DFT results

1. Li₂WO₄-I: r²SCAN lattice constant a 14.357 Å, lattice constant c 9.558 Å; vs expt.: a = 14.361 Å (trigonal, 300 K, powder XRD)